r²SCAN gives inverse Heusler Fe2CoGa a density of 8.509 g/cm³, a mean distance to the nearest neighbour of 2.479 Å, a lattice constant a of 5.725 Å and a mean distance from Fe to its 8 nearest neighbours of 2.479 Å. r²SCAN predicts that tetragonal Zr8Co2IrPt intermetallic in P42_12, no. 90 (2/2 superlattice) has a density of 8.823 g/cm³, a mean distance to the nearest neighbour of 2.762 Å, a lattice constant a of 6.470 Å, a lattice constant c of 11.11 Å, a mean distance from Pt to its 10 nearest neighbours of 2.782 Å and a mean distance from Ir to its 10 nearest neighbours of 2.772 Å. Experimentally, BaHgO2 (R-3m) has a = 4.099, c = 19.355 Å (powder, diffraction). r²SCAN predicts that rhombohedral barium mercury oxide (BaHgO2) in R-3m, no. 166 has a density of 6.420 g/cm³, a mean distance to the nearest neighbour of 2.161 Å, a lattice constant a of 4.122 Å and a lattice constant c of 19.50 Å. r²SCAN predicts that tetragonal Ta2Ti2WRu3 intermetallic in P4mm, no. 99 (2/2 superlattice) has a density of 12.70 g/cm³, a mean distance to the nearest neighbour of 2.692 Å, a lattice constant a of 3.135 Å, a lattice constant c of 12.57 Å, a mean distance from Ti to its 8 nearest neighbours of 2.706 Å and a mean distance from Ta to its 8 nearest neighbours of 2.729 Å. GGA-PBEsol gives orthorhombic cobalt nickel silicide (CoNiSi2) in Pmm2, no. 25 (3/3 superlattice) a density of 6.512 g/cm³, a mean distance to the nearest neighbour of 2.319 Å, a lattice constant a of 2.831 Å, a lattice constant b of 9.990 Å, a lattice constant c of 4.702 Å and a mean distance from Ni to its 10 nearest neighbours of 2.473 Å. HSE predicts that Zn2Cd2SSeTe2 in C2 (1 + 1 superlattice) has a density of 5.376 g/cm³, a mean distance to the nearest neighbour of 2.517 Å, a lattice constant a of 8.532 Å, a lattice constant b of 12.20 Å, a lattice constant c of 6.033 Å and a β of the conventional cell of 134.8 °. Experimentally, BaO2 (I4/mmm) has a density of 5.43 g/cm³ (tetragonal) and a = 3.79 Å (C11). HSE gives tetragonal barium peroxide a density of 5.667 g/cm³, a lattice constant a of 7.843 Å, a lattice constant b of 3.804 Å, a β of the conventional cell of 119.0 ° and a mean distance from Ba to its 8 nearest neighbours of 2.765 Å. GGA-PBEsol gives monoclinic indium bismuthide in P2_1/m, no. 11 (2/2 superlattice) a density of 9.208 g/cm³, a mean distance to the nearest neighbour of 3.126 Å, a lattice constant a of 4.840 Å, a lattice constant b of 4.952 Å, a lattice constant c of 4.872 Å and a β of the conventional cell of 90.14 °. r²SCAN predicts that NbTiWCo in P4mm has a density of 10.58 g/cm³, a mean distance to the nearest neighbour of 2.679 Å, a lattice constant a of 3.135 Å, a lattice constant c of 6.128 Å and a mean distance from W to its 14 nearest neighbours of 2.888 Å. Measurements on CaMoO4 (I41/a) find a density of 4255 kg/m³ (tetragonal 4/m, single crystal) and a = 5.224, c = 11.428 Å (298 K, diffraction). r²SCAN gives scheelite-type CaMoO4 in I41/a a density of 4.253 g/cm³, a mean distance to the nearest neighbour of 1.891 Å, a lattice constant a of 5.236 Å, a lattice constant c of 11.39 Å and a mean distance from Ca to its 8 nearest neighbours of 2.458 Å. r²SCAN predicts that orthorhombic Ca2Pt2Cd intermetallic in Immm, no. 71 has a density of 8.688 g/cm³, a mean distance to the nearest neighbour of 2.816 Å, a lattice constant a of 4.432 Å, a lattice constant b of 5.891 Å, a lattice constant c of 8.532 Å and a mean distance from Cd to its 4 nearest neighbours of 2.746 Å. r2SCAN+rVV10 gives monoclinic Sn2CdGeSeSTe2 in Pm, no. 6 (1/1 superlattice) a density of 5.946 g/cm³, a mean distance to the nearest neighbour of 2.769 Å, a lattice constant a of 4.337 Å, a lattice constant b of 4.173 Å, a lattice constant c of 12.18 Å and a β of the conventional cell of 92.82 °. r²SCAN predicts that MgPt2In in P4/mmm has a density of 13.30 g/cm³, a mean distance to the nearest neighbour of 2.816 Å, a lattice constant a of 4.189 Å, a lattice constant c of 3.766 Å and a mean distance from Pt to its 8 nearest neighbours of 2.816 Å. r²SCAN gives monoclinic ordered Hf0.5Zr0.5RuN2 in P2/m, no. 10 a density of 10.39 g/cm³, a mean distance to the nearest neighbour of 2.190 Å, a lattice constant a of 4.879 Å, a lattice constant b of 3.293 Å, a lattice constant c of 5.703 Å and a β of the conventional cell of 112.9 °. r²SCAN predicts that orthorhombic Ti4InPb intermetallic in Amm2, no. 38 (1/1 superlattice) has a density of 7.553 g/cm³, a mean distance to the nearest neighbour of 2.888 Å, a lattice constant a of 4.290 Å, a lattice constant b of 3.900 Å, a lattice constant c of 13.49 Å and a mean distance from Pb to its 10 nearest neighbours of 2.968 Å. HSE06+D3 gives monoclinic Al2SeSBrCl in Pm, no. 6 (2/2 superlattice) a density of 2.975 g/cm³, a mean distance to the nearest neighbour of 2.224 Å, a lattice constant a of 6.435 Å, a lattice constant b of 3.718 Å, a lattice constant c of 26.16 Å and a β of the conventional cell of 90.01 °.